Formula & Space group & System & Functional & Remark & Result & measured \\
\hline
kyanite (Al2SiO5) & - & -2.4% [100] uniaxial strain, lateral dimensions fixed & r²SCAN & - & hole effective mass mh* harmonically averaged over directions 2.547 m_e; elastic strain energy 7.174 meV atom⁻¹; axial stress under uniaxial loading (tensile positive) -10.22 GPa & - \\
indium bismuthide (InBi) & P-6m2, hexagonal & uniaxially strained by -2% along [0001] & PET-OMAD-S (machine-learned potential) & doubtful: it relaxed to a cell whose proportions differ from the given one's by over 8% & V/N 28.1 Å³/atom & unstrained InBi (P4/nmm): volume 29.88 Å³/atom (diffraction) \\
Na2ScBiSe2S2 & P2/m, monoclinic & (001) plane strained biaxially by +1.5% & v2-sregTM & doubtful & me* 0.85 m_e & - \\
ordered Cs0.5K2.5P & P3m1, trigonal & in the unit cell of RbK5P2 & HSE06 & - & me* 0.20 m_e & - \\
USi3 & Pm-3m & - & r²SCAN & - & single-crystal elastic constant C44 119.4 GPa; Poisson's ratio (Hill) 0.198; speed of sound (longitudinal, polycrystalline) 5.746 km/s; polycrystalline transverse sound velocity 3.525 km/s; Debye temperature from elastic wave velocities 459.2 K & - \\
Co2Pt5Ge3Si5 & R3m, rhombohedral & - & PET-OMat-S (machine-learned potential) & - & V/N 16.5 Å³/atom & - \\
Pr2ZnSi & P4/mmm, tetragonal & - & SevenNet-0 (machine-learned potential) & - & V/N 24.9 Å³/atom & - \\
ordered Ga0.625Al0.375P & Amm2, orthorhombic & uniaxially strained by -1% along [001] & PBEsol & - & V/N 20.2 Å³/atom & - \\
Sr2HfPtO6 & Fm-3m, cubic & at a pressure of 10 GPa & LAK & doubtful & me* 0.44 m_e & - \\
RuInS4 & P21/c, monoclinic & - & MACE-MPA-0 (machine-learned potential) & - & bulk modulus B 99 GPa & - \\
Cs2RhCl5 & P4/mmm & - & r²SCAN & - & V/N 33.2 Å³/atom & - \\
VPtGa & Cmcm, orthorhombic & uniaxially strained by -4.5% along [010] & PBEsol & - & V/N 14.0 Å³/atom & - \\
Cd3In & Pm-3m, cubic & (001) plane strained biaxially by +2.4% & SevenNet-l3i5 (machine-learned potential) & - & elastic strain energy 1.118 meV atom⁻¹; avg. in-plane stress (+ = tension) 0.328 GPa & - \\
TiMoNiRu5 & Pmm2, orthorhombic & - & r2SCAN-L & doubtful: it includes the strain energy of another functional's geometry & ΔHf -0.10 eV atom⁻¹ & - \\
Ce2Ir3PdSi4 & P-4m2, tetragonal & at a pressure of 2.5 GPa & r²SCAN & - & spin polarization around the Fermi energy 28.86 %; maximum atom-resolved spin moment 0.668 μ_B & - \\
BaZnGe2O6 & R-3, rhombohedral & - & r²SCAN & - & ΔHf -2.07 eV atom⁻¹ & - \\